DFT results

GW (G0W0 from PBE) predicts that tetragonal hafnium(IV) oxide has a calculated band-gap energy of 6.13 eV. As measured, HfO2 (phase not stated) has a band gap of 5.8 eV (approximate).
rev-vdW-DF2 predicts that HO<sub>2</sub>Sc (Cmc2<sub>1</sub>) (pressurized to 6 GPa) has a calculated band-gap energy of 4.42 eV.
PBEsol predicts that Ag<sub>7</sub>AuInPb (Pm) has a calculated band-gap energy of 0.00 eV.
PBEsol predicts that BiNbS<sub>6</sub>Sr (P312) has a calculated band-gap energy of 0.00 eV.
r²SCAN gives CrN<sub>2</sub>Nb (P4/mmm) (ferromagnetic) a calculated band-gap energy of 0.00 eV.
PBE0 predicts that Tl2RbBiI6 (Fm-3m) has a calculated band-gap energy of 4.02 eV.
r²SCAN predicts that Mg4TiSnO8 (F-43m) (+3% shear strain between [110] and [001]) has a calculated band-gap energy of 3.61 eV.
HSE06 predicts that an atomically thin sheet of BiS<sub>3</sub>Sb (fixed BiSbSe<sub>3</sub> cell) has a calculated band-gap energy of 1.11 eV.
GW (G0W0 from PBE) predicts that antifluorite diberyllium carbide (uniaxial strain ∥ [110]: +3%) has a calculated band-gap energy of 1.70 eV.
PBEsol+U predicts that Ba<sub>3</sub>CdOP<sub>2</sub> (P4/mmm) has a calculated band-gap energy of 0.40 eV.
TPSS gives GaIn<sub>3</sub>Se<sub>4</sub> (I-42m) (uniaxial strain ∥ [001]: +1.5%) a calculated band-gap energy of 0.00 eV.
GLLB-SC gives OsRuAs4 (P2/m) (-0.75% uniaxial strain along [001]) a calculated band-gap energy of 0.84 eV.
HSE06@PBE gives CdS<sub>2</sub>Te<sub>2</sub>Zn<sub>3</sub> (P-4m2) (+1.6% biaxial strain parallel to (001), zero out-of-plane strain) a calculated band-gap energy of 1.51 eV.
HSE06@PBE predicts that β-trimagnesium diarsenide (ε<sub>biax</sub> = +2% in the (10-10) plane) (remark: doubtful: the step to a band edge, which was taken from another method's bands, may not hold here) has a calculated band-gap energy of 1.43 eV. In the lab, unstrained Mg3As2 (cubic, Ia-3) shows a band gap of 2.6 eV.
PBE0 predicts that SeTeZn<sub>2</sub> (P-4m2) (+1% biaxial strain parallel to (100), zero out-of-plane strain) has a calculated band-gap energy of 2.54 eV. In the lab, unstrained ZnSe0.5Te0.5 (alloy, F-43m) shows a band gap of 2.3 eV.
HSE06 predicts that Ca<sub>2</sub>O<sub>6</sub>TiV (P4/mmm) (pressurized to 1.5 GPa) has a calculated band-gap energy of 0.00 eV.
HSE06@PBE predicts that BP (boron monophosphide) (P-6m2) (ε<sub>biax</sub> = +1% in the (0001) plane) (remark: doubtful: the k-points may have missed a band edge, or a crossing of bands) has a calculated band-gap energy of 1.10 eV. As measured, unstrained BP (F-43m) has a band gap of 2.1 eV.
HSE06@PBE predicts that GaAlO3 (R3c) (-0.8% biaxial strain in the (0001) plane) has a calculated band-gap energy of 5.45 eV. As measured, GaAlO3 (alloy, R-3c) has a band gap of 6.45 eV (film, XPS energy-loss onset).
PBE+SOC gives CuAu-type As<sub>2</sub>GaIn a calculated band-gap energy of 0.00 eV. In experiments on Ga0.5In0.5As (alloy), the band gap is 0.8 eV (polycrystal, 100 K, direct, n = 5e16 to 2.5e18 cm-3, photoconductivity).
LAK predicts that HgPb<sub>2</sub>S<sub>2</sub>Te (I4mm) has a calculated band-gap energy of 0.00 eV.
HSEsol predicts that YTaO<sub>4</sub> (yttrium orthotantalate) (P-4m2) has a calculated band-gap energy of 3.85 eV. In the lab, YTaO4 (phase not stated) shows an optical gap of 5.0 eV (luminescence excitation spectrum).
PBE gives TlCl (Fm-3m) (+2.25% uniaxial strain along [001]) a calculated band-gap energy of 2.59 eV. Experiment gives unstrained TlCl (Pm-3m) a band gap of 3.22 eV (indirect).
vdW-DF-cx gives Al<sub>10</sub>MoNb (P312) a calculated band-gap energy of 0.00 eV.
r²SCAN gives BeMgS<sub>4</sub>Zn<sub>2</sub> (R3m) (uniaxial strain ∥ [1-100]: -1.2%) a calculated band-gap energy of 3.31 eV.